According to DFT (PBEsol), magnesium tin nitride (MgSnN₂) (#156) has a lattice constant a of 3.420 Å, a lattice constant c of 5.543 Å, a density of 5.058 g/cm³, a mean distance to the nearest neighbour of 2.047 Å, a shortest distance from Mg to its first shell of neighbours of 2.062 Å and a longest distance from Mg to its first shell of neighbours of 2.142 Å. Experiment gives Co3SnC (Pm-3m) a = 3.805 Å. At the DFT (PBE) level, antiperovskite Co₃SnC shows a lattice constant a of 3.843 Å, a density of 9.000 g/cm³, a mean distance to the nearest neighbour of 2.080 Å, a shortest distance from Co to its first shell of neighbours of 1.921 Å and a longest distance from Co to its first shell of neighbours of 1.921 Å. At the DFT (PBE) level, Ag1 Ni1 Sb1 (#33) shows a lattice constant a of 5.099 Å, a lattice constant b of 11.96 Å and a lattice constant c of 7.229 Å. According to r2SCAN+D3(BJ), Ga4 S1 Se3 (#156) ((0001) plane strained biaxially by -3%) has a lattice constant a of 3.599 Å, a lattice constant c of 32.33 Å, a density of 5.017 g/cm³, a mean distance to the nearest neighbour of 2.393 Å, a shortest distance from Se to its first shell of neighbours of 2.413 Å and a longest distance from Se to its first shell of neighbours of 2.414 Å. According to PBE+D3(BJ), Pt1 Sn1 Te4 (#10) has a lattice constant a of 5.364 Å, a lattice constant b of 4.133 Å, a lattice constant c of 7.249 Å, a density of 8.518 g/cm³, a mean distance to the nearest neighbour of 2.769 Å and a β of the conventional cell of 90.73 °. At the DFT (PBE) level, Hf1 N5 Nb1 Ti3 (#160) ((0001) plane strained biaxially by +0.5%) shows a lattice constant a of 3.089 Å, a lattice constant c of 37.52 Å, a density of 7.790 g/cm³, a mean distance to the nearest neighbour of 2.162 Å, a shortest distance from Hf to its first shell of neighbours of 2.216 Å and a longest distance from Hf to its first shell of neighbours of 2.222 Å. At the PBE+D3(BJ) level, Mo2SSe2Te (Cm) (at 1 GPa) shows a lattice constant a of 26.02 Å, a lattice constant b of 3.285 Å, a lattice constant c of 5.683 Å, a density of 7.138 g/cm³, a mean distance to the nearest neighbour of 2.516 Å and a shortest distance from Mo to its first shell of neighbours of 2.414 Å. At the DFT (PBEsol) level, Mo1 Nb1 W1 (#42) ((001) plane strained biaxially by +3.6%) shows a lattice constant a of 3.289 Å, a lattice constant b of 4.675 Å, a lattice constant c of 13.04 Å, a density of 12.35 g/cm³, a mean distance to the nearest neighbour of 2.693 Å and a shortest distance from Nb to its first shell of neighbours of 2.749 Å. At the DFT (PBEsol) level, Ni4GeSi3 (Pm) shows a lattice constant a of 5.181 Å, a lattice constant b of 3.359 Å, a lattice constant c of 5.584 Å, a density of 6.693 g/cm³, a mean distance to the nearest neighbour of 2.279 Å and a β of the conventional cell of 90.07 °. At the PBE+U level, Li2Cr2Al2O7 (P-31c) shows a lattice constant a of 4.958 Å and a lattice constant c of 16.55 Å. According to DFT (PBE), C2 Si1 V1 (#156) (spin-paired calculation) has a lattice constant a of 3.119 Å, a lattice constant c of 5.278 Å, a density of 3.849 g/cm³ and a mean distance to the nearest neighbour of 1.914 Å. When unstrained SiO2 (high quartz (hexagonal, called α in source), P6222) is measured, the density is 2.533 g/cm³ (high-temperature form). When unstrained SiO2 (β-quartz, P6222) is measured, a = 4.997, c = 5.458 Å (high-temperature phase, listed with 575 C). According to DFT (PBEsol), β-quartz silicon(IV) oxide ((0001) plane strained biaxially by +2.4%) has a lattice constant a of 5.202 Å, a lattice constant c of 5.395 Å, a density of 2.367 g/cm³, a mean distance to the nearest neighbour of 1.622 Å, a shortest distance from O to its first shell of neighbours of 1.622 Å and a longest distance from O to its first shell of neighbours of 1.622 Å. According to DFT (PBEsol), GeScSbSe4 (I-4m2) (+1.2% uniaxial strain along [001]) has a lattice constant a of 5.550 Å, a lattice constant c of 11.07 Å, a density of 5.407 g/cm³, a mean distance to the nearest neighbour of 2.729 Å, a shortest distance from Ge to its first shell of neighbours of 2.775 Å and a longest distance from Ge to its first shell of neighbours of 2.869 Å. According to PBE+D3(BJ), Mg1 O6 Sn5 (#99) has a lattice constant a of 3.864 Å, a lattice constant c of 13.94 Å, a density of 5.697 g/cm³ and a mean distance to the nearest neighbour of 2.177 Å. At the DFT (PBEsol) level, Si4 Ti3 Zr1 (#6) ((001) plane strained biaxially by +2.4%) shows a lattice constant a of 5.178 Å, a lattice constant b of 3.750 Å, a lattice constant c of 6.464 Å, a density of 4.594 g/cm³, a mean distance to the nearest neighbour of 2.531 Å and a shortest distance from Ti to its first shell of neighbours of 2.570 Å. At the PBE+D3(BJ) level, bulk Janus 3R-MoSSe shows a lattice constant a of 3.216 Å, a lattice constant c of 18.39 Å, a density of 6.259 g/cm³ and a mean distance to the nearest neighbour of 2.444 Å. At the DFT (PBEsol) level, Ba2OS (R-3m) shows a lattice constant a of 4.149 Å, a lattice constant c of 20.62 Å, a density of 5.229 g/cm³, a mean distance to the nearest neighbour of 2.887 Å, a shortest distance from Ba to its first shell of neighbours of 2.821 Å and a longest distance from Ba to its first shell of neighbours of 3.087 Å. According to r2SCAN meta-GGA, Pb5 Se3 Te2 (#12) ((0001) plane strained biaxially by -0.8%) has a lattice constant a of 7.683 Å, a lattice constant b of 4.433 Å, a lattice constant c of 18.56 Å, a density of 8.105 g/cm³, a mean distance to the nearest neighbour of 3.137 Å and a shortest distance from Te to its first shell of neighbours of 3.231 Å. According to DFT (PBEsol), Al1 Ga3 La2 Ni2 (#38) ((010) plane strained biaxially by +1.5%) has a lattice constant a of 4.241 Å, a lattice constant b of 4.197 Å, a lattice constant c of 17.80 Å, a density of 6.618 g/cm³, a mean distance to the nearest neighbour of 2.638 Å and a shortest distance from La to its first shell of neighbours of 3.210 Å. According to DFT (PBE), Ge3 N8 Si3 (#44) ((001) plane strained biaxially by -1%) has a lattice constant a of 5.622 Å, a lattice constant b of 5.646 Å, a lattice constant c of 8.114 Å, a density of 5.340 g/cm³, a mean distance to the nearest neighbour of 1.863 Å and a shortest distance from Ge to its first shell of neighbours of 1.862 Å. At the DFT (PBE) level, Mg5ZnO6 (C2/m) (-0.75% biaxial strain in the (010) plane) shows a lattice constant a of 15.54 Å, a lattice constant b of 3.027 Å, a lattice constant c of 5.180 Å, a density of 4.090 g/cm³, a mean distance to the nearest neighbour of 2.107 Å and a shortest distance from O to its first shell of neighbours of 2.097 Å. At the DFT (PBE) level, Eu1 Mn1 O2 (#166) (remark: not the ground state) shows a lattice constant a of 3.422 Å, a lattice constant c of 16.06 Å, a density of 7.309 g/cm³ and a mean distance to the nearest neighbour of 2.351 Å. In the lab, Au (P63/mmc) shows a = 2.9, c = 4.88 Å (diffraction). In the lab, Au (native gold, Fm-3m) shows a density of 19.3 g/cm³. At the DFT (PBE) level, hcp gold shows a lattice constant a of 2.921 Å, a lattice constant c of 4.873 Å, a density of 18.16 g/cm³, a mean distance to the nearest neighbour of 2.921 Å, a shortest distance from Au to its first shell of neighbours of 2.921 Å and a longest distance from Au to its first shell of neighbours of 2.963 Å. In the lab, Ni2Si (Pnma) shows a = 4.992, b = 3.741, c = 7.061 Å (on the paper's own axes). In the lab, unstrained Ni2Si (orthorhombic, Pnma) shows a density of 7.4 g/cm³ (298 K). At the DFT (PBEsol) level, delta-dinickel silicide (uniaxial strain ε = +2% along [100]) shows a lattice constant a of 5.004 Å, a lattice constant b of 3.682 Å, a lattice constant c of 6.967 Å, a density of 7.526 g/cm³, a mean distance to the nearest neighbour of 2.295 Å and a shortest distance from Ni to its first shell of neighbours of 2.279 Å.